Simulation summary

We ran DFT-r2SCAN on a film, in (110) orientation, of Pd₂AuZn (~9 Å thick, outermost Au replaced by Cu) and found that its work function is 4.7 eV.

When ordered BaLaSb₀.₅As₀.₅ in Cmcm is calculated with DFT-r2SCAN, the density is 5.717 g/cm³, the mean nearest-neighbour (NN) spacing is 3.376 Å, the lattice parameter along the a axis is 6.914 Å, the b lattice parameter is 18.05 Å, the lattice constant c is 6.976 Å and the Sb–neighbour distance averaged over the 9 closest atoms is 3.493 Å.

When a neutral Fe antisite on the Pt site in Fe₃Pt in Pm3̄n (32-atom simulation cell) is calculated with DFT-r2SCAN, the mean radial displacement of the defect's first coordination shell (positive outward) is -0.051 Å and the displacement d_max of the most displaced host atom is 0.055 Å.

When the (110) surface of Fe₂PtPdNi₂ in P4/mmm (thickness t = 5.6 Å) is calculated with DFT-r2SCAN, the work function is 4.8 eV.

When Cu₂ZnSnSe₂Te₂ in Fmm2 is calculated with DFT-r2SCAN, the average volume per atom is 26 A^3/atom.

When the (100) surface of LaIrRhSb₂ in P4/nmm (thickness t = 4.6 Å) is calculated with r2SCAN+SOC (remark: doubtful: it includes the strain energy of another functional's geometry), the specific surface energy is 0.7 J/m2.

When the (101) surface of Ti₃Fe₂Ga in P4/mmm (thickness t = 8.3 Å) is calculated with DFT-r2SCAN, the DOS near EF (about ±0.2 eV) is 0.598 states/eV per atom.

We ran DFT-HSE06 on the (001) surface of VPd in P4/nmm (thickness t = 5.9 Å) (remark: doubtful: it includes the strain energy of another functional's geometry) and found that its specific surface energy is 1.7 J/m2.

We ran DFT (LDA) on a 2D slab of MnNiSTe in R3m (layer number N = 1) (remark: doubtful) and found that its work function is 4.9 eV.

We ran SOGGA on Zr₃Pt₂AuAl₃ in P6̄2m and found that its formation energy per atom is -0.9 eV atom⁻¹.

We ran DFT-PBEsol on the (112̄0) surface of Hf₃RhS₆ in R3̄ (thickness t = 12.1 Å) and found that its DOS near EF (about ±0.2 eV) is 0.416 states/eV per atom.

When Zr₃In₂Al in P4/mmm is calculated with PET-OMAD-S (machine-learned potential), the VRH shear modulus G is 51.86 GPa, the Young's modulus (Voigt–Reuss–Hill average) is 132.9 GPa, the stiffness matrix element C11 is 161.3 GPa, the stiffness matrix element C12 is 64.90 GPa, the stiffness matrix element C13 is 77.54 GPa and the stiffness matrix element C33 is 150.1 GPa.

We ran DFT (LDA) on Sb substituting for Se in ordered Ga₁.₅Al₀.₅Se₀.₅Te₂.₅ in Cm (on 1 of 5 sublattice sites) (remark: doubtful: it includes the strain energy of another functional's geometry) and found that its substitutional energy is 1.4 eV.

Experimentally, TiO2 (rutile, P42/mnm) has a mean surface energy of 2.2 J/m² (calorimetry). When the (110) surface of rutile TiO₂ (thickness t = 13.0 Å) is calculated with Buckingham (force field), the specific surface energy is 1.8 J/m2.

When YSc₂AlC in P4/mmm is calculated with DFT-PBEsol (remark: doubtful: the average over energy may be far from the value at the Fermi level itself, and can even change the other way), the DOS near EF (about ±0.4 eV) is 0.455 states/eV per atom.

When Ca₂Fe₂Ge₂N in C2/m is calculated with SevenNet-l3i5 (machine-learned potential), the lowest zone-centre optic mode frequency (negative when imaginary) is 91.69 cm-1.

When the (110) surface of LaSc₅Al₄ in P4/mmm (thickness t = 9.5 Å) is calculated with DFT-HSE06, the calculated band gap is 0.0 eV.

We ran DFT-r2SCAN on TiAu₄ in C2/m and found that its lattice parameter along the a axis is 9.226 Å, its b lattice parameter is 3.980 Å and its lattice constant c is 6.525 Å.

We ran DFT-PBEsol on the (111) surface of Hf6In2S in Fm-3m (21.0 Å film) and found that its work function is 4.1 eV.

We ran r2SCAN+SOC on Zr₂TaC₂ in C2/c and found that its DOS near EF (about ±0.4 eV) is 0.367 states/eV per atom.

We ran DFT-r2SCAN on Mg₄ScSe₅ in I4/mmm and found that its average volume per atom is 21 A^3/atom.

When Ge substituting for Al (site 2 of 3) in CoAl₅ in P3̄m1 (on 1 of 20 sublattice sites) is calculated with PBEsol+DMFT, the largest persistent d-electron local moment in the paramagnet is 0.318 μB and the largest instantaneous d-electron local moment is 1.369 μB.

Experiment gives Fe3Al2Si3 (P-1) a band gap of 0.18 eV (polycrystal, Arrhenius plot of resistivity). When Fe₃Al₂Si₃ in P1̄ is calculated with DFT-HSE06, the calculated largest eigenvalue gap in the neighborhood of the Fermi level is 0.991 eV and the calculated E_LUMO − E_HOMO is 0.991 eV.

We ran DFT-r2SCAN on the (10-11) surface of Ir3Zn2 in R-3m (9.4 Å film) and found that its work function is 4.9 eV.

We ran DFT-r2SCAN on CsZnAs in P6̄m2 and found that its average volume per atom is 31 A^3/atom.

When Hf substituting for Y in tetragonal YSi₂ (on 1 of 10 sublattice sites) is calculated with DFT-HSE06, the DOS near EF (about ±0.4 eV) is 0.332 states/eV per atom.

When Cu substituting for Si (site 2 of 2) in pseudowollastonite-type SrSiO₃ (on 1 of 6 sublattice sites) is calculated with HSEsol, the calculated largest eigenvalue gap in the neighborhood of the Fermi level is 3.132 eV, the calculated E_LUMO − E_HOMO is 1.931 eV, the M_tot per cell is 3 μB and the maximum atom-resolved spin moment is 1.017 μB.

When ScNiCu in I4mm is calculated with DFT-r2SCAN, the lattice parameter along the a axis is 3.202 Å and the lattice constant c is 8.344 Å.

We ran SevenNet-0 (machine-learned potential) on TiPd₂O₆ in P3̄1m and found that its average volume per atom is 11 A^3/atom.

When YZrSb in I4/mmm is calculated with PET-OMat-S (machine-learned potential), the average volume per atom is 25 A^3/atom.

We ran PET-MAD-S 1.6 (machine-learned potential) on Ru₃PtAl₄ in R3̄m and found that its formation energy per atom is -0.9 eV atom⁻¹.

As measured, K2HgSnSe4 (I-42m) has a = 8.068, c = 6.95 Å (diffraction). When K2HgSnSe4 in I-42m is calculated with DFT-r2SCAN, the lattice parameter along the a axis is 8.120 Å and the lattice constant c is 7.053 Å.